Compound; Symmetry; System; Theory; Remark; Result; observed
NiPtGeSi; P21/m; -; AM05; -; volume 14.1 Å³ per atom; -
PtPd2NiSi4; Pm; -1.6% biaxial strain in the (001) plane; DFT (PBE); -; "density of states within about 0.2 eV of the Fermi level 0.297 states/eV per atom; energy relative to the unstrained cell 5.711 meV/atom; mean in-plane stress, positive in tension -3.954 GPa"; -
Pt2Ge; P63/mmc; at 15 GPa; DFT (PBEsol); -; change in volume -6.883 %; -
CaBrCl; P2/m; -1.2% biaxial strain in the (001) plane; rSCAN; -; mean electron effective mass 0.68 electron masses; -
alpha-SnO; P4/nmm; +1.6% biaxial strain in the (001) plane, other dimensions held; DFT-LDA; -; calculated band gap 0.27 eV; unstrained SnO (P4/nmm): band gap = 0.7 eV
PbPdCo2O4; P2/m; -; DFT (PBEsol); doubtful; density of states within about 0.2 eV of the Fermi level 0.309 states/eV per atom; -
LiSbSe2; Cm; -; DFT (PBE); -; volume 24.5 Å³ per atom; -
SbP4TaO10; Pc; -; r2SCAN meta-GGA; -; volume 14.6 Å³ per atom; -
Ta2NbVO10; Pm; at 4.5 GPa; r2SCAN meta-GGA; -; volume 13.1 Å³ per atom; -
Pb3ZrTi2O9; Pmm2; -1.5% biaxial strain in the (010) plane; DFT (PBEsol); -; "lattice constant a 3.904 Å; lattice constant b 11.91 Å; lattice constant c 4.207 Å; density 8.083 g/cm³; mean distance to the nearest neighbour 2.022 Å; shortest distance from Zr to its first shell of neighbours 1.958 Å"; -
scandium bismuth aluminum oxide ScBiAl2O6; P4/mmm; -; DFT (PBEsol); -; "density 6.702 g/cm³; mean distance to the nearest neighbour 1.980 Å; lattice constant a 3.683 Å; lattice constant c 7.380 Å; mean distance from the Sc site to its 12 nearest neighbours 2.566 Å"; -
rutile germanium dioxide; -; under uniaxial strain of +1.6% in the [100] direction, other dimensions fixed; DFT (PBEsol); -; static dielectric constant 14.7; unstrained GeO2 (P42/mnm): static permittivity = 14.5 (single crystal, in the basal plane, infrared reflectance)